Simulation summary

CHGNet 0.3.0 (machine-learned potential) run on NiCu2 (P-3m1, no. 164), uniaxial ε_[11-20] = +2.25%, ε⊥ = 0 (remark: without LO-TO splitting) finished: top optical phonon = 196 cm⁻¹
PBEsol run on TiTaNbIr (F-43m, no. 216), -1.5% (001) biaxial strain (remark: without LO-TO splitting) finished: top optical phonon = 271 cm⁻¹
PBEsol run on CsH2SI (Pmma) (remark: without LO-TO splitting) finished: top optical phonon = 2321 cm⁻¹
HSE06 run on LaFeMnSi2 (I-4m2) (remark: doubtful; without LO-TO splitting) finished: top optical phonon = 348 cm⁻¹
r²SCAN run on CdZn3O4 (P-4m2, no. 115) (remark: without LO-TO splitting) finished: top optical phonon = 539 cm⁻¹
HSE06 run on Cu3AsTe4 (P-43m, no. 215), at a pressure of 0.5 GPa (remark: without LO-TO splitting) finished: top optical phonon = 203 cm⁻¹
PBEsol run on Ga2SiSe (I-42d, no. 122), -1% (100) biaxial strain (remark: without LO-TO splitting) finished: top optical phonon = 405 cm⁻¹
r²SCAN run on InGa2AlSb4 (I-4, no. 82) (remark: without LO-TO splitting) finished: top optical phonon = 303 cm⁻¹
PBEsol run on Ni3Ag2Bi (P-6m2) (remark: without LO-TO splitting) finished: top optical phonon = 256 cm⁻¹
r²SCAN run on CdZn4Se3Te2 (Imm2) (remark: without LO-TO splitting) finished: top optical phonon = 220 cm⁻¹
PBEsol run on V2CuCS2 (P3m1, no. 156) (remark: without LO-TO splitting) finished: top optical phonon = 655 cm⁻¹
PBEsol run on BaHfV2O8 (P-3m1, no. 164) (remark: without LO-TO splitting) finished: top optical phonon = 974 cm⁻¹
r²SCAN+D3(BJ) run on LaHgO6I (P312) (remark: without LO-TO splitting) finished: top optical phonon = 716 cm⁻¹
PET-OMat-S+D3(BJ) (machine-learned potential) run on Cu2ZnSiSSe3 (Cm, no. 8), -0.8% (001) biaxial strain (remark: without LO-TO splitting) finished: top optical phonon = 459 cm⁻¹
r²SCAN run on Cs2HfBr5I (I4mm, no. 107), uniaxial strain ε = +1% along [110] (remark: without LO-TO splitting) finished: top optical phonon = 196 cm⁻¹
LDA run on CdAsS2Br (C2/m) (remark: without LO-TO splitting) finished: top optical phonon = 346 cm⁻¹
PBEsol run on NaAlSe2 (R-3m, no. 166) (remark: without LO-TO splitting) finished: top optical phonon = 372 cm⁻¹
PBEsol run on MgMnNi2C (P4/mmm, no. 123) (remark: not the ground state; without LO-TO splitting) finished: top optical phonon = 634 cm⁻¹
r²SCAN run on La3YSb4 (Cmmm, no. 65) (remark: without LO-TO splitting) finished: top optical phonon = 155 cm⁻¹
HSE06 run on BaCu2SiSe2Te2 (C2) (remark: without LO-TO splitting) finished: top optical phonon = 413 cm⁻¹
r²SCAN run on Au3Pd2 (I4/mmm) (remark: without LO-TO splitting) finished: top optical phonon = 179 cm⁻¹
HISS run on KNaAsH (P3m1, no. 156), in the unit cell of KNaPH (remark: without LO-TO splitting) finished: top optical phonon = 2038 cm⁻¹
SOGGA11 run on tantalum monoarsenide (TaAs) (I4_1md, no. 109) (remark: without LO-TO splitting) finished: top optical phonon = 243 cm⁻¹ [experimental value: highest zone-centre phonon 261 cm⁻¹ (at room temperature, by polarised Raman scattering, on a single crystal)]
r²SCAN run on Be4Te3Se (Amm2, no. 38) (remark: without LO-TO splitting) finished: top optical phonon = 521 cm⁻¹